Calculated properties

According to DFT (PBEsol), orthorhombic ordered Ba₀.₅Ca₀.₅ZrO₃ (space group Cmmm, no. 65) has a cell volume per atom of 13.9 Å^3/atom. At the MACE-MPA-0 (machine-learned potential) level, hexagonal TaMoN₂ (space group P6₃/mmc, no. 194) (-0.75% biaxial strain in the (10-10) plane) shows a cell volume per atom of 10.5 Å^3/atom. According to PET-MAD-S 1.6+D3(BJ) (machine-learned potential), SnSiC2 (space group P3m1) (-3% uniaxial strain along [0001]) has a cell volume per atom of 12.8 Å^3/atom. According to PET-MAD-S 1.6 (machine-learned potential), Cu3Ni3In2Sb2 (space group Pmm2) (-2.4% biaxial strain in the (001) plane) has a cell volume per atom of 15.8 Å^3/atom. At the DFT (PBEsol) level, Zn3TlPAs2 (space group P-6m2) (+1% biaxial strain in the (0001) plane) shows a cell volume per atom of 21.3 Å^3/atom. According to PET-OMat-S (machine-learned potential), BaPbTi2O6 (space group Amm2) (at 6 GPa) has a cell volume per atom of 12.6 Å^3/atom. At the DFT (LDA) level, orthorhombic ordered Hf₀.₅Ti₀.₅OsAs (space group Amm2, no. 38) (-1% biaxial strain in the (100) plane) shows a cell volume per atom of 15.1 Å^3/atom. At the DFT (PBE) level, trigonal BaAlGeH (space group P3m1, no. 156) shows a cell volume per atom of 21.9 Å^3/atom. Measurements on it find a volume of 21.32 Å³/atom (300 K, diffraction). At the PET-OMat-S (machine-learned potential) level, rhombohedral K₂SeBr₃I₃ (space group R3m, no. 160) shows a cell volume per atom of 39.2 Å^3/atom. At the PET-MAD-S 1.6 (machine-learned potential) level, hexagonal ZrMoN₂ (space group P6̄m2, no. 187) (-0.75% biaxial strain in the (0001) plane) shows a cell volume per atom of 11.0 Å^3/atom. At the DFT (PBE) level, rhombohedral InGaNAs (space group R3m, no. 160) (-1% biaxial strain in the (0001) plane) shows a cell volume per atom of 19.4 Å^3/atom. According to SevenNet-l3i5 (machine-learned potential), CoAu2CuSn4 (space group P2/m) (-0.75% uniaxial strain along [001]) has a cell volume per atom of 20.6 Å^3/atom. According to PBE+U, cubic Ca₂NiVO₆ (space group Fm3̄m, no. 225) has a cell volume per atom of 11.2 Å^3/atom. At the DFT (r2SCAN) level, TaV2MoCN3 (space group P3m1) (-2.4% biaxial strain in the (0001) plane) shows a cell volume per atom of 9.3 Å^3/atom. At the DFT (PBEsol) level, K2Se3 (space group Cmc21) shows a cell volume per atom of 29.2 Å^3/atom. When it is measured, the volume is 30.89 Å³/atom (diffraction). At the DFT (PBE) level, V6Fe4Al2B (space group Fd-3m) shows a cell volume per atom of 12.2 Å^3/atom. At the PET-OMat-S+D3(BJ) (machine-learned potential) level, rhombohedral Cs₄MnAs₂Cl₁₂ (space group R3̄m, no. 166) (+1.5% uniaxial strain along [1-100]) shows a cell volume per atom of 29.6 Å^3/atom. At the WC level, LaH2F (space group P6/mmm) shows a cell volume per atom of 17.2 Å^3/atom. According to PBE+D3(BJ), monoclinic BiSbTe₃ (space group P2₁/m, no. 11) has a cell volume per atom of 32.7 Å^3/atom. According to DFT (PBE), β-Sn3N4 (space group P63/m) (-1% uniaxial strain along [0001]) has a cell volume per atom of 17.3 Å^3/atom. At the PET-MAD-S 1.6 (machine-learned potential) level, monoclinic CuIn₄ (space group C2/m, no. 12) (at 1.5 GPa) shows a cell volume per atom of 22.0 Å^3/atom. At the PET-OMAD-S (machine-learned potential) level, tetragonal ZrO₂ (-1% biaxial strain in the (110) plane) shows a cell volume per atom of 10.9 Å^3/atom. Measurements on unstrained ZrO2 (P42/nmc) find a volume of 11.13 Å³/atom (diffraction). At the MACE-MPA-0 (machine-learned potential) level, hexagonal YAgO₂ (space group P6̄m2, no. 187) (started as P3m1) shows a cell volume per atom of 16.3 Å^3/atom. According to DFT (PBE), rhombohedral HgPbSTe (space group R3m, no. 160) has a cell volume per atom of 34.4 Å^3/atom. At the DFT (LDA) level, tetragonal YRh₂Ge₂ (space group I4/mmm, no. 139) shows a cell volume per atom of 16.7 Å^3/atom. In experiments on YRh2Ge2 (I4/mmm), the volume is 17.18 Å³/atom (diffraction). According to SevenNet-l3i5 (machine-learned potential), hexagonal InP (space group P6̄m2, no. 187) has a cell volume per atom of 22.2 Å^3/atom. As measured, InP (F-43m) has a volume of 25.03 Å³/atom (diffraction). At the DFT (r2SCAN) level, rhombohedral LiCuCl₂ (space group R3̄m, no. 166) (at 9 GPa) shows a cell volume per atom of 14.5 Å^3/atom. According to PET-OMAD-S (machine-learned potential), trigonal ScBN₂ (space group P3m1, no. 156) has a cell volume per atom of 10.0 Å^3/atom. According to DFT (PBEsol), hexagonal ordered InGa₀.₅Al₀.₅S₃ (space group P6̄m2, no. 187) (at 0.5 GPa) has a cell volume per atom of 20.5 Å^3/atom. According to TPSS, trigonal PtNiAl₃ (space group P3m1, no. 156) (at 12 GPa) has a cell volume per atom of 13.9 Å^3/atom. According to DFT (PBE), wurtzite Si₀.₅Ge₀.₅ (space group P6₃mc, no. 186) (+2% uniaxial strain along [1-100]) has a cell volume per atom of 22.2 Å^3/atom. At the DFT (r2SCAN) level, tetragonal PbCdTe₂ (space group P4/mmm, no. 123) (at 1.5 GPa) shows a cell volume per atom of 30.6 Å^3/atom.